{"compound": "La2NiSn4", "space_group": "Amm2", "method": "r²SCAN", "bulk modulus [GPa]": 65}
{"compound": "Ti8Sn", "space_group": "I4/mmm", "method": "r²SCAN", "bulk modulus [GPa]": 111}
{"compound": "Sc2CoZn", "space_group": "P4/mmm", "method": "r²SCAN", "bulk modulus [GPa]": 88}
{"compound": "Y2Cu4Zn3Al", "space_group": "P-4m2", "method": "r²SCAN", "bulk modulus [GPa]": 98}
{"compound": "Ca2PdSn8", "space_group": "P4/mmm", "method": "r²SCAN", "bulk modulus [GPa]": 55}
{"compound": "HfIr7", "space_group": "Fm-3m", "method": "r²SCAN", "bulk modulus [GPa]": 335}
{"compound": "Ag2CrO4", "space_group": "Fd-3m", "experiment": "Ag2CrO4 (Pnma): bulk modulus = 52 GPa (powder, 295 K, X-ray diffraction in a diamond-anvil cell to 3.5 GPa)", "method": "r²SCAN", "bulk modulus [GPa]": 95}
{"compound": "Sr4OI6", "space_group": "P63mc", "method": "r2SCAN+rVV10", "bulk modulus [GPa]": 29}
{"compound": "ScTiAu6", "space_group": "Pmm2", "method": "r²SCAN", "bulk modulus [GPa]": 148}
{"compound": "Cu5Zn2Ge", "space_group": "I4/mmm", "method": "r²SCAN", "bulk modulus [GPa]": 138}
{"compound": "MnCo4Ni4", "space_group": "I4/mmm", "method": "r²SCAN", "bulk modulus [GPa]": 200}
{"compound": "YNiGa4", "space_group": "Cmcm", "method": "r²SCAN", "bulk modulus [GPa]": 98}
{"compound": "Ba2RhPtBi4", "space_group": "Amm2", "method": "r2SCAN+rVV10", "bulk modulus [GPa]": 59}
{"compound": "PdPt3Ga4", "space_group": "R3", "method": "r²SCAN", "bulk modulus [GPa]": 178}
{"compound": "Y3RhIn5", "space_group": "P-62m", "method": "r²SCAN", "bulk modulus [GPa]": 77}
{"compound": "Y2IrB10", "space_group": "Pbam", "method": "r²SCAN", "bulk modulus [GPa]": 199}
{"compound": "Mg7Ga4", "space_group": "P-6m2", "method": "r²SCAN", "bulk modulus [GPa]": 52}
{"compound": "TaRhGa", "space_group": "P-62m", "method": "r²SCAN", "bulk modulus [GPa]": 219}
{"compound": "Ag2Al2GeO6", "space_group": "C2/m", "method": "r²SCAN", "bulk modulus [GPa]": 137}
{"compound": "Mg2ZrO4", "space_group": "C2/m", "method": "r²SCAN", "bulk modulus [GPa]": 140}
{"compound": "AgCoIrO6", "space_group": "P-31c", "method": "r2SCAN+U", "bulk modulus [GPa]": 114}
{"compound": "TaIrB3", "space_group": "Cmcm", "method": "r²SCAN", "bulk modulus [GPa]": 329}
{"compound": "Bi3CoO7", "space_group": "Ama2", "method": "r2SCAN+U", "bulk modulus [GPa]": 124}
{"compound": "ZrTaNi2", "space_group": "Amm2", "method": "r²SCAN", "bulk modulus [GPa]": 181}